Simulation summary

When Ti5NbC5 in C2/m is calculated with r2SCAN, the atomic volume is 11.3 Å³/atom. When ThGa2 in I4_1/amd is calculated with r2SCAN, the atomic volume is 22.2 Å³/atom. In experiments on ThGa2 (I41/amd), the volume is 22.10 Å³/atom (diffraction). When BiTa3O9 in P2_1/m is calculated with r²SCAN+rVV10, the atomic volume is 12.7 Å³/atom. We ran r²SCAN+rVV10 on dolomite-type MgSn(BO3)2 and found that its atomic volume is 9.5 Å³/atom. Experiment gives it a volume of 9.55 Å³/atom (diffraction). When Ba2TeBr2 in Pnma is calculated with r2SCAN, the atomic volume is 39.7 Å³/atom. We ran HSE06 on ScIn3S6 in R3 and found that its atomic volume is 21.9 Å³/atom. When Cd2SnSiN4 in Pmn2_1 is calculated with r2SCAN, the atomic volume is 13.6 Å³/atom. When Ca5Pb2SbBr16 in P1 is calculated with HSEsol, the atomic volume is 35.7 Å³/atom. When CrGeO4 in I4_1md is calculated with r2SCAN, the atomic volume is 9.4 Å³/atom. When NaTiO(BO3) in Pnma is calculated with r2SCAN, the atomic volume is 10.8 Å³/atom. We ran optB86b-vdW on Ca3PbS4 in Pmmm and found that its atomic volume is 23.7 Å³/atom. When wurtzite-stannite copper cadmium germanium sulfide is calculated with r2SCAN, the atomic volume is 19.8 Å³/atom. In experiments on it, the volume is 19.85 Å³/atom (diffraction). We ran r2SCAN on Ca4Zn3Al in Pmm2 and found that its atomic volume is 26.4 Å³/atom. When Ti6C in P-31c (no spin) is calculated with r2SCAN, the atomic volume is 15.8 Å³/atom. We ran r²SCAN+rVV10 on Li2InBi in Fm-3m and found that its atomic volume is 21.7 Å³/atom. We ran r²SCAN+rVV10 on lithium hexafluoroniobate in R-3 and found that its atomic volume is 12.3 Å³/atom. When K6CdTe4 in P6_3mc is calculated with r2SCAN, the atomic volume is 40.6 Å³/atom. When Na2AgIn3 in Pmm2 is calculated with r²SCAN+rVV10, the atomic volume is 23.7 Å³/atom. When La2Ni2Ag in Cmmm is calculated with r²SCAN+rVV10, the atomic volume is 21.5 Å³/atom. We ran HSE06 on zinc-blende magnesium selenide in F-43m and found that its atomic volume is 26.4 Å³/atom. When Mn3Ga9Si in P6_3/mmc is calculated with r2SCAN, the atomic volume is 15.1 Å³/atom. When LaBiTe in P4/nmm is calculated with r2SCAN, the atomic volume is 33.0 Å³/atom. We ran r2SCAN on Ca2H3Br in P-3m1 and found that its atomic volume is 15.0 Å³/atom. We ran r²SCAN+rVV10 on Sc6In2O in Fm-3m and found that its atomic volume is 19.9 Å³/atom. We ran r²SCAN+rVV10 on Ba4OF6 in P4_2/nmc and found that its atomic volume is 21.2 Å³/atom. We ran r²SCAN+U+rVV10 on Ti4TaO8 in C2/m and found that its atomic volume is 12.0 Å³/atom. When MgZnSi2P4 in I-4 is calculated with r²SCAN+rVV10, the atomic volume is 19.7 Å³/atom. We ran r2SCAN on La3Co2Ga3 in Cmcm and found that its atomic volume is 21.8 Å³/atom. When SrPd3O6 in Cmmm is calculated with r2SCAN, the atomic volume is 12.1 Å³/atom. We ran r2SCAN on PtCuZn2 in Pmmn and found that its atomic volume is 13.4 Å³/atom. When matlockite-type barium fluorobromide (no spin) is calculated with r²SCAN+rVV10, the atomic volume is 25.0 Å³/atom. When BaBrF (P4/nmm) is measured, the volume is 25.20 Å³/atom (diffraction). We ran r²SCAN+U on KV3O7 in C2/m and found that its atomic volume is 13.0 Å³/atom.